DFT results

| Compound | Space group | Functional | Result | lab value |
|---|---|---|---|---|
| C₂₆H₂₂N₆ | P1̄ | r2SCAN+rVV10 | hydrostatic pressure coefficient of the energy gap -70.8 meV/GPa; theoretical slope of E_g versus the natural logarithm of volume 0.94 eV; theoretical volume deformation potential of the minimum direct band gap 0.60 eV; bulk modulus B 13.3 GPa | - |
| NiAl2O4 | P4122 | r2SCAN+U | hydrostatic pressure coefficient of the energy gap 4.8 meV/GPa; theoretical slope of E_g versus the natural logarithm of volume -1.08 eV; theoretical volume deformation potential of the minimum direct band gap -1.03 eV; normalized volume derivative of the magnetic moment, (V/M)(dM/dV) 0.01; bulk modulus B 228 GPa | - |
| O₃SbY | R3m | r²SCAN | hydrostatic pressure coefficient of the energy gap -19.3 meV/GPa; theoretical slope of E_g versus the natural logarithm of volume 1.17 eV; theoretical volume deformation potential of the minimum direct band gap 1.16 eV; bulk modulus B 60.9 GPa | - |
| La3BiO7 | Cmcm | r²SCAN | hydrostatic pressure coefficient of the energy gap 23.7 meV/GPa; theoretical slope of E_g versus the natural logarithm of volume -3.20 eV; theoretical volume deformation potential of the minimum direct band gap -3.44 eV; bulk modulus B 135 GPa | - |
| GeS | Cmcm | r2SCAN+rVV10 | hydrostatic pressure coefficient of the energy gap -120 meV/GPa; theoretical slope of E_g versus the natural logarithm of volume 4.38 eV; theoretical volume deformation potential of the minimum direct band gap 2.15 eV; bulk modulus B 36.4 GPa | GeS (alpha-SnS type, Pnma): bulk modulus = 40.7 GPa |
| BiCuOS | C2221 | r²SCAN | hydrostatic pressure coefficient of the energy gap 76.5 meV/GPa; theoretical slope of E_g versus the natural logarithm of volume -4.58 eV; theoretical volume deformation potential of the minimum direct band gap -3.79 eV; bulk modulus B 59.9 GPa | - |
| Cu₄Ge₃O₁₂Si | Pmm2 | r2SCAN+rVV10 | hydrostatic pressure coefficient of the energy gap -29.1 meV/GPa; theoretical slope of E_g versus the natural logarithm of volume 1.37 eV; normalized volume derivative of the magnetic moment, (V/M)(dM/dV) -0.01; bulk modulus B 47.1 GPa | - |
| BiSeTe | C2/m | r2SCAN+rVV10 | hydrostatic pressure coefficient of the energy gap -74.6 meV/GPa; theoretical slope of E_g versus the natural logarithm of volume 2.24 eV; theoretical volume deformation potential of the minimum direct band gap 2.71 eV; bulk modulus B 30.0 GPa | - |
| ε-indium(II) selenide | - | r2SCAN+rVV10 | hydrostatic pressure coefficient of the energy gap -26.4 meV/GPa; theoretical slope of E_g versus the natural logarithm of volume 0.67 eV; theoretical volume deformation potential of the minimum direct band gap 0.67 eV; bulk modulus B 25.4 GPa | InSe (3-layer polytype, R3m): bulk modulus = 24 GPa (single crystal, single-crystal X-ray diffraction under pressure) |
| β-MgC₂O₄·2H₂O | Fddd | r2SCAN+rVV10 | hydrostatic pressure coefficient of the energy gap -30.5 meV/GPa; theoretical slope of E_g versus the natural logarithm of volume 0.63 eV; theoretical volume deformation potential of the minimum direct band gap 0.48 eV; bulk modulus B 20.8 GPa | - |
| Cl₉CsMn₄ | I4₁/a | r2SCAN+U+rVV10 | hydrostatic pressure coefficient of the energy gap -81.7 meV/GPa; theoretical slope of E_g versus the natural logarithm of volume 1.89 eV; theoretical volume deformation potential of the minimum direct band gap 1.70 eV; normalized volume derivative of the magnetic moment, (V/M)(dM/dV) 0.04; bulk modulus B 23.2 GPa | - |
| Y3MnO6 | Cmc21 | r2SCAN+U | hydrostatic pressure coefficient of the energy gap 10.2 meV/GPa; theoretical slope of E_g versus the natural logarithm of volume -1.51 eV; theoretical volume deformation potential of the minimum direct band gap -2.04 eV; normalized volume derivative of the magnetic moment, (V/M)(dM/dV) 0.19; bulk modulus B 149 GPa | - |